yttrium orthoaluminate (space group R-3c, no. 167)
functional: GGA-PBE
volume per atom: 10.4 Å^3/atom
measured: YAlO3 (P63/mmc): volume 12.34 Å³/atom (diffraction)

bismuth oxide (space group Fdd2, no. 43), (010)-plane biaxial strain: -1%
functional: GGA-PBEsol
volume per atom: 16.2 Å^3/atom
measured: unstrained Bi2O3 (P-421c): volume 16.88 Å³/atom (diffraction)

Mg3Al2O6 (space group R3m), at 8 GPa
functional: rigid-ion Morse (force field)
volume per atom: 10.0 Å^3/atom

Na2MgSe2 (space group Ibam, no. 72), -2.4% uniaxial deformation along [001]
functional: GGA-PBEsol
volume per atom: 24.7 Å^3/atom

rocksalt titanium carbide (space group Fm-3m, no. 225)
functional: GGA-PBE
volume per atom: 10.2 Å^3/atom
measured: volume 10.13 Å³/atom (diffraction)

ZrWP2O2 (space group Cm, no. 8)
functional: GGA-PBE
volume per atom: 18.9 Å^3/atom

CSi3 (space group Pmn21)
functional: SevenNet-0 (machine-learned potential)
remark: doubtful: it relaxed to a cell whose proportions differ from the given one's by over 8%
volume per atom: 14.5 Å^3/atom

yttrium nickel borocarbide (space group I4/mmm, no. 139), (110)-plane biaxial strain: +1.5%
functional: GGA-PBE
volume per atom: 11.1 Å^3/atom

indium bismuthide (space group P4/nmm, no. 129), -2.4% uniaxial deformation along [001]
functional: PBE+D3(BJ)
volume per atom: 29.5 Å^3/atom
measured: unstrained InBi (P4/nmm): volume 29.88 Å³/atom (diffraction)

2H-aluminum phosphide, (11-20)-plane biaxial strain: -1.2%
functional: DFT-LDA
volume per atom: 19.8 Å^3/atom

PbSnSSe (space group Pmm2)
functional: PET-OMat-S (machine-learned potential)
volume per atom: 28.2 Å^3/atom

BaCaW2S6 (space group P4/mmm)
functional: SevenNet-l3i5 (machine-learned potential)
volume per atom: 22.1 Å^3/atom